HSE predicts that BaLaFeNbO6 (I-4) has a theoretical bandgap energy of 0.0 eV.
HSE12 predicts that ScOI (#59) has a theoretical bandgap energy of 3.6 eV.
HSE predicts that Ir<sub>3</sub>GaGe<sub>2</sub> (#191) has a theoretical bandgap energy of 0.0 eV.
HSE predicts that Sr<sub>2</sub>LuInTe<sub>4</sub> (#10) has a theoretical bandgap energy of 0.4 eV.
PBEsol+SOC gives Lu<sub>2</sub>CuO<sub>4</sub> (#139) a theoretical bandgap energy of 0.0 eV.
HISS gives Co<sub>4</sub>Pd<sub>5</sub>PtNi<sub>2</sub> (#1) (P1 atomic arrangement with 25% mixed pairs) a theoretical bandgap energy of 0.0 eV.
HSE03 gives Cd<sub>2</sub>InVAs<sub>4</sub> (#82) (remark: doubtful: the k-points may have missed a band edge, or a crossing of bands) a theoretical bandgap energy of 0.4 eV.
HSE predicts that Si<sub>4</sub>CSn<sub>3</sub> (#8) (at p = 0.5 GPa) has a theoretical bandgap energy of 0.0 eV.
optB86b-vdW gives ordered GeS<sub>0.5</sub>Te<sub>0.5</sub> (#160) a theoretical bandgap energy of 0.6 eV.
vdW-DF predicts that CS<sub>2</sub> (#136) has a theoretical bandgap energy of 2.7 eV.
DFT-LDA predicts that C<sub>5</sub>H<sub>8</sub>F<sub>4</sub>N<sub>2</sub>O (#15) (at p = 0.5 GPa) has a theoretical bandgap energy of 4.0 eV.
DFT-LDA predicts that C<sub>16</sub>H<sub>22</sub>Br<sub>6</sub>F<sub>2</sub>N<sub>2</sub>Sn (#2) has a theoretical bandgap energy of 1.7 eV. In the lab, C16H22Br6F2N2Sn (P-1) shows an optical gap of 2.58 eV.
r²SCAN+D4 gives C4S6 (P21/c) (at 1.5 GPa) a theoretical bandgap energy of 1.5 eV.
HSE06+D3 gives C<sub>3</sub>H<sub>7</sub>NO<sub>2</sub> (#2) (at p = 1 GPa) a theoretical bandgap energy of 7.6 eV.
DD-RSH-CAM gives C<sub>2</sub>H<sub>18</sub>CdN<sub>2</sub>O<sub>12</sub>S<sub>2</sub> (#2) a theoretical bandgap energy of 9.9 eV.
HSE predicts that PdFe<sub>2</sub>CoNi (#99) has a theoretical bandgap energy of 0.0 eV.
r²SCAN gives IrPd5Ni6 (Pmm2) a theoretical bandgap energy of 0.0 eV.
GGA-PBEsol predicts that AgGaO2 (Pna21) has a theoretical bandgap energy of 0.2 eV. As measured, it has a band gap of 2.1 eV (β).
HSE predicts that NiPdIn2 (Pmm2) (+1% biaxial strain in the (001) plane, other dimensions held) has a theoretical bandgap energy of 0.0 eV.
r²SCAN-L predicts that CaRhCoP<sub>2</sub> (#119) has a theoretical bandgap energy of 0.0 eV.
HSE06+D3 gives Zr3PtS2Se6 (P2/m) a theoretical bandgap energy of 0.7 eV.
r²SCAN predicts that willemite-II Si<sub>3</sub>N<sub>4</sub> (under biaxial strain of +1.5% in the (001) plane, other dimensions fixed) has a theoretical bandgap energy of 4.6 eV. Experiment gives unstrained Si3N4 (amorphous) a band gap of 5.0 eV (298 K).
r²SCAN+SOC gives Ta3CdN (Cmcm) a theoretical bandgap energy of 0.0 eV.
HSEsol gives Ti<sub>2</sub>Au<sub>4</sub>Cd<sub>3</sub> (#164) a theoretical bandgap energy of 0.0 eV.